DFT results

- rubidium lead oxide (Rb₂PbO₃) (Cmcm), -0.8% uniaxial deformation along [100]: GGA-PBEsol volume 20.1 Å³ per atom; vs expt.: unstrained Rb2PbO3 (Cmc21): volume = 20.34 Å³/atom (diffraction)
- Ni₆Si₂Ge (P-6), under 10 GPa: SevenNet-l3i5 (machine-learned potential) volume 10.9 Å³ per atom
- cobalt nickel silicide (Co₃NiSi₈) (Pm-3m), +2% uniaxial deformation along [110]: GGA-PBEsol volume 12.7 Å³ per atom
- lead aluminum zirconium oxide (PbAl₂ZrO₆) (I-42m), under 10 GPa: GGA-PBE volume 10.1 Å³ per atom
- Ni4HfZrSi4 (Cmmm): PET-OMat-S (machine-learned potential) volume 13.6 Å³ per atom
- yttrium scandium indium nitride (Y₃ScIn₂N₆) (Pmmm), (001) in-plane biaxial strain of +3%: GGA-PBEsol volume 13.9 Å³ per atom
- hcp Rh (P63/mmc), at 6 GPa: r²SCAN volume 13.5 Å³ per atom; vs expt.: Rh (Fm-3m) at ambient pressure: volume = 13.75 Å³/atom (diffraction)
- maricite sodium manganese(II) phosphate (Pnma), (100) in-plane biaxial strain of -0.5%: GGA-PBEsol (remark: not the ground state) volume 11.7 Å³ per atom; vs expt.: unstrained NaMnPO4 (Pnma): volume = 11.46 Å³/atom (diffraction)